| formula | symmetry | case | experiment | method | result |
|---|---|---|---|---|---|
| NbRaF<sub>6</sub> | R-3m | - | - | DFT-r2SCAN | formation energy from the elements -3.64 eV/atom |
| AlCu<sub>4</sub>Zr | F-43m | - | - | DFT-r2SCAN | volume per atom 13.8 Å3/atom |
| RbCsO | P2<sub>1</sub>/m | - | - | r²SCAN+rVV10 | mass density 4.68 g/cm^3; energy above the lowest-energy combination of other phases 20 meV atom⁻¹ |
| potassium germanium chloride | P2<sub>1</sub>3 | - | - | r²SCAN+rVV10 | formation energy from the elements -1.50 eV/atom |
| red lead | P-1 | - | - | r²SCAN+rVV10 | total magnetic moment per atom 0.00 μ_B/atom |
| Bi<sub>2</sub>LaO<sub>4</sub>I | P4/mmm | - | volume 19.32 Å³/atom (diffraction) | HSE06+D3 | volume per atom 18.5 Å3/atom |
| TiKSi<sub>2</sub>O<sub>6</sub> | C2/c | - | - | r²SCAN+U | volume per atom 11.7 Å3/atom |
| LiSc2TaC2 | P63/mmc | no spin | - | DFT-r2SCAN | formation energy from the elements -0.58 eV/atom |
| Ag<sub>6</sub>Ge | P6<sub>3</sub>/m | - | - | r²SCAN+rVV10 | compression modulus 109 GPa |
| MnLi<sub>3</sub>K<sub>2</sub>S<sub>4</sub> | Ibam | - | - | DFT-r2SCAN | volume per atom 21.0 Å3/atom |
| TlPaOS2 | P4/nmm | - | - | r²SCAN+rVV10 | volume per atom 19.9 Å3/atom |
| MnMg<sub>2</sub>BN<sub>3</sub> | P4/mmm | - | - | DFT-r2SCAN | volume per atom 10.7 Å3/atom |